DFT results

| compound | symmetry | experimental value | theory | single-crystal elastic constant C44 [GPa] | ν_H | longitudinal sound speed in the polycrystalline material [km/s] | isotropic aggregate V_S [km/s] | elastic Debye temperature θ_D [K] |
|---|---|---|---|---|---|---|---|---|
| Hg4CdS5 | I-4m2 | - | DFT (PBEsol) | 24.35 | 0.379 | 3.407 | 1.507 | 172.3 |
| ZrIrSb | F-43m | longitudinal speed of sound 4.479 km/s (polycrystal, 97% dense, 295 K, ultrasonic measurement), transverse speed of sound 2.486 km/s (polycrystal, 97% dense, 295 K, ultrasonic measurement), Debye temperature 297 K (polycrystal, 97% dense, from elastic constants, from ultrasonic sound speeds) | DFT (PBEsol) | 78.19 | 0.303 | 4.956 | 2.636 | 319.0 |
| W2Nb2GeSi7 | P4mm | - | PET-MAD-S 1.6 (machine-learned potential) | 186.7 | 0.151 | 6.933 | 4.445 | 601.9 |
| Mo6Ge2P | P-62m | - | PET-OMat-S (machine-learned potential) | 112.8 | 0.330 | 6.020 | 3.030 | 410.4 |